crystal	symmetry	system	functional	remark	result	measured
MgUHf22O24N16	P1	-	r2SCANh	-	calculated Eg 2.66 eV	-
hexagonal B3C3N2	P-6m2	neutral nitrogen-site vacancy	r2SCAN with the RPA's correction	-	N vacancy formation energy with RPA correction 6.87 eV	-
tetragonal Au3InSb2	I4/mmm	-	DFT (r2SCAN)	-	D_calc 11.32 g/cm^3; E_hull (compound itself excluded from the hull) 30 meV per atom; E_coh per atom 3.06 eV atom⁻¹; Fermi-level density of states 0.38 per eV per atom	-
ScNbGa	P4/nmm	-	hybrid DFT (HSE06)	-	calculated Eg 0.00 eV	-
tetragonal Mg2Ru4Al3	I4/mmm	-	DFT (r2SCAN)	-	total magnetic moment per atom 0.00 μB/atom	-
rhombohedral Y6Si3N10	R-3c	-	DFT (r2SCAN)	-	D_calc 4.38 g/cm^3; E_hull (compound itself excluded from the hull) 580 meV per atom; E_coh per atom 5.71 eV atom⁻¹	-
rhombohedral BaSn2Bi	R-3m	(01-15)-oriented surface	r2SCAN+rVV10	perhaps lowered by a distortion	surface energy 0.57 J m-2	-
trigonal Ca2Y2Hf4N7	P3m1	-	DFT (r2SCAN)	-	average volume per atom 14.0 Å³/atom	-
hexagonal Ba4Nb2O9	P63/m	-	DFT (r2SCAN)	-	D_calc 5.49 g/cm^3; E_coh per atom 6.25 eV atom⁻¹	-
tetragonal Y2Au2In	P4/mbm	-	DFT (r2SCAN)	-	compression modulus 89 GPa	-
half-Heusler DyPdSb	-	-	DFT (r2SCAN)	4f moments left out	total magnetic moment per atom 0.00 μB/atom	-
hexagonal ordered GeSe0.75S0.25	P63mc	-	hybrid DFT (HSE06)	-	calculated min. direct gap 0.35 eV; calculated Eg^SOC 0.34 eV	GeSe0.75S0.25 (alloy, Pnma): band gap = 1.27 eV (nanostructure, diffuse reflectance)
monoclinic Os4ZnAl6Si	P2	(1 1 -1)-oriented surface	DFT (r2SCAN)	may be polar	surface energy 2.24 J m-2	-
monoclinic Mg8Mo16O31N	Cm	-	r2SCAN+U	-	calculated min. direct gap 1.95 eV; calculated Eg^SOC 1.89 eV	-
orthorhombic Sc3Zr6Al2Ge6Te	Pmmn	-	r2SCAN+rVV10	-	average volume per atom 19.6 Å³/atom	-
edgarbaileyite (Hg6Si2O7)	-	-	hybrid DFT (HSE06)	-	calculated Eg 2.37 eV	-
rhombohedral Sc2AuAl3	R-3m	nonmagnetic calculation	DFT (r2SCAN)	-	D_calc 5.69 g/cm^3; E_coh per atom 4.37 eV atom⁻¹; Fermi-level density of states 0.781 per eV per atom	-
NiRh3Al5O	P-4m2	(001) surface	DFT-PBEsol	-	WF 8.50 eV	-
Li2Ag4Ca3Mg3F18	P4/mmm	-	r2SCAN+rVV10	-	E_form -3.16 eV atom⁻¹	-
monoclinic Sr5In4	C2/m	-	DFT (r2SCAN)	-	E_form -0.48 eV atom⁻¹	-
tetragonal Sc12AlSe16	P-4m2	-	DFT (r2SCAN)	-	elongation of the Wulff polyhedron 1.3; equilibrium morphology flatness 1; area fraction of the dominant facet family in the Wulff shape 72 %; mean specific surface energy of the Wulff polyhedron 0.46 J m-2; formation energy at a particle size of 5 nm -1.745 eV atom⁻¹; area fraction of {100} facets in the Wulff shape 0.0 %	-
tetragonal CoAl5	I4/mcm	-	DFT (r2SCAN)	-	total magnetic moment per atom 0.00 μB/atom	-
MgZr2TiN4	P42/mmc	-	DFT (r2SCAN)	-	D_calc 5.85 g/cm^3; E_hull (compound itself excluded from the hull) 39 meV per atom; E_coh per atom 6.38 eV atom⁻¹; Fermi-level density of states 0.21 per eV per atom	-
lakargiite (calcium zirconate)	-	(1 0 0)-oriented surface	DFT (r2SCAN)	-	surface energy 1.31 J m-2	-